Calculated properties

crystal  space group  system  measured  functional  theoretical Eg [eV]
Na2YInSe4  P2/m  -  -  HSE06  1.6
CaZn₂Al₂  I4/mmm, no. 139  -  -  r2SCAN  0.0
SrAuBi  P-6m2  (11-20) surface, 11.9 Å film  -  HSE06  0.0
Ga₆SbAs₅  P31m, no. 157  -  -  LDA  0.0
Zr₅TiC₆(100) slab  C2/m, no. 12  13.8 Å film  -  HSE06  0.0
Zn₂SiGeP₃Sb  P1, no. 1  -  -  HISS  1.8
Pd₈Au₂Te(110) slab  C2/m, no. 12  11.6 Å film  -  HSE06  0.0
PbTiO3  P21/m  -  -  r2SCAN+D3(BJ)  2.5
ScVSb  -  (001) surface slab, about 13 Å thick (on the ordered crystal's own axes)  -  HSE12s  0.0
RuPt₅(110) slab  P4/mmm, no. 123  7.7 Å film  -  HSE06  0.0
AgZnGaS₃  P1, no. 1  -  -  SCAN  1.2
NbW₄S₈Se₂  Cm, no. 8  two-dimensional (2D) nanosheet, 2 layers  -  LDA  0.0
SnZn₂Sb₂  I4cm, no. 108  -  -  HSE06  0.0
MoPd₂  R3̄m, no. 166  -  -  LDA (VWN)  0.0
ScTeSe  Cmcm, no. 63  -  -  r2SCAN  0.0
Y₂NBi(100) slab  P4/nmm, no. 129  4.5 Å film  -  HSEsol  1.3
BaZrO₃  I4/mcm, no. 140  -  BaZrO3 (cubic perovskite, Pm-3m): band gap = 5.3 eV  DD-RSH-CAM  5.8
RuIr₃(111) slab  Pm3̄m, no. 221  8.8 Å film  -  r2SCAN+SOC  0.0
LuPO₄  P4/nbm, no. 125  -  LuPO4 (I41/amd): optical gap = 8.6 eV (host exciton creation energy)  PBEsol  4.5
Ge5S2Se2Te  Cm  (010) surface, 5.9 Å film  -  HSE06  0.9
Ga6Te3SeS2  Cm  sheet, 2 layers  -  HSE12s  2.2
SrPS₄(010) slab  P1̄, no. 2  12.7 Å film  -  HSE12  3.8
Hf₂Nb₂Zn(110) slab  I4/mmm, no. 139  4.7 Å film  -  PBEsol  0.0
Hg2SnSiAs4  I-4  (100) surface, 6.0 Å film  -  HISS  1.7